GGA-PBEsol gives Pt4AgTi4Cu (Pmm2) a V/N of 14.9 Å³/atom.
Measurements on unstrained MgSiN2 (wurtzite-derived orthorhombic, Pna21) find a highest zone-centre phonon of 1026 cm⁻¹ (powder, Raman). r²SCAN gives β-NaFeO2-type magnesium silicon nitride (-2.4% uniaxial strain along [100]) (remark: without LO-TO splitting) a top zone-centre optical mode of 972 cm-1.
In the lab, AgGaS2 (I-42d) shows a band gap of 2.7 eV (300 K, thermal gap). HSE predicts that chalcopyrite AgGaS2 (I-42d) has a calculated energy band gap of 2.25 eV.
WC gives Au4InSn3 (Pmm2) (on the lattice of Au4AgSn3) a calculated energy band gap of 0.00 eV.
Experiment gives ScNbO4 (P2/c) an optical gap of 4.8 eV (from a fit with excitons, not a Tauc plot, at room temperature, by diffuse reflectance, on a powder). r²SCAN predicts that wolframite-type scandium niobate (P2/c) has a calculated energy band gap of 3.98 eV.
HSE predicts that Be2Cd3Se5 (R3m) has an enthalpy of formation of -0.71 eV atom⁻¹.
PBEsol+SOC gives V7Ir (I4/mmm) a density of states N(E) averaged over approximately E_F ± 0.2 eV of 0.900 states/eV per atom.
HSE gives BaPdSi2 (R-3m) a calculated energy band gap of 0.00 eV.